Computed values

In4Hf3O12 (space group R3) by DFT (r2SCAN) → bulk modulus K 198 GPa
Pt2IrO6 (space group P-31m) by r2SCAN+rVV10 → rigidity modulus 60 GPa, Young's modulus 149 GPa
TiTa2O7 (space group Pnna), spin-paired calculation by r2SCAN+rVV10 → density 7.62 g/cm3, crystal binding energy relative to isolated atoms 7.33 eV per atom
CrMoO4 (space group I41md) by r2SCAN+U → E_f -2.16 eV per atom
Th5Fe4OsC5H5 (space group P42/m) by DFT (r2SCAN) → max. atomic moment 2.16 μ_B, net magnetization 0.00 T, absolute DOS spin polarization at E_F 0.00 %, E(lowest non-FM order) − E(FM) -201 meV per magnetic atom
CaCu3MnTc3O12 (space group R-3) by r2SCAN+U → total magnetic moment per atom 0.15 μ_B/atom
zinc-blende SnC (space group F-43m) by r2SCAN+rVV10 → density 6.80 g/cm3, signed distance to the hull of all other phases (positive above) 713 meV atom⁻¹, crystal binding energy relative to isolated atoms 4.87 eV per atom
orthorhombic GeSe by optB86b-vdW → E_f -0.24 eV per atom; vs experimental value: formation enthalpy -50.3 kJ/mol (298.15 K, fluorine combustion calorimetry)
GeV2Se5 (space group C2/m) by r2SCAN+rVV10 → density 5.32 g/cm3, signed distance to the hull of all other phases (positive above) 50 meV atom⁻¹, crystal binding energy relative to isolated atoms 4.12 eV per atom
half-Heusler FeTiTe by derived from r2SCAN and from the RPA on formation and cohesion (on r2SCAN's orbitals) → formation energy difference (RPA − DFT) -0.11 eV per atom
Nb3InBi (space group P4/nmm) by DFT (r2SCAN) → density 9.22 g/cm3, signed distance to the hull of all other phases (positive above) 28 meV atom⁻¹, crystal binding energy relative to isolated atoms 4.85 eV per atom, N(E_F) 0.67 per eV per atom
Ti2BC (space group C2/m) by DFT (r2SCAN) → density 4.58 g/cm3, signed distance to the hull of all other phases (positive above) 30 meV atom⁻¹, crystal binding energy relative to isolated atoms 6.73 eV per atom, N(E_F) 0.24 per eV per atom
TiWO5 (space group P21/c) by r2SCAN+rVV10 → calculated minimum direct energy gap 2.88 eV
La4RhH8 (space group Pm-3m) by DFT (r2SCAN) → volume per atom 15.1 Å^3/atom
tavorite LiV(PO4)F by r2SCAN+U → calculated minimum direct energy gap 1.51 eV
Zr2Nb4Fe7 (space group R-3m), (01-12) surface plane by DFT (r2SCAN) → surface energy γ 2.46 J/m²
SrCdSn (space group P6_3mc) by r2SCAN+rVV10 → total magnetic moment per atom 0.00 μ_B/atom
ZnAl2Se4 (space group I4_122) by DFT (r2SCAN) → volume per atom 26.7 Å^3/atom; vs experimental value: ZnAl2Se4 (I-4): volume 23.58 Å³/atom (diffraction)
MgB2O4 (space group P2_1/c) by DFT (r2SCAN) → volume per atom 7.9 Å^3/atom
CdZn2BAs4 (space group I-42m) by the RPA on the bulk modulus (on r2SCAN's orbitals) → B_RPA 69 GPa
KTl2ScF6 (space group Fm-3m), (210) surface plane by DFT (r2SCAN) (remark: perhaps lowered by a distortion) → surface energy γ 0.24 J/m²
Ag3RuCl6 (space group P-31c) by r2SCAN+rVV10 → total magnetic moment per atom 0.00 μ_B/atom
FePtIrTe5 (space group P3m1), element: Fe by DFT (r2SCAN) → range of ⁵⁷Fe Mössbauer isomer shifts across sites 0.00 mm/s, QS of ⁵⁷Fe 0.69 mm/s
PbPdSe (space group P2_13), (210) surface plane by DFT (r2SCAN) → work function φ 4.68 eV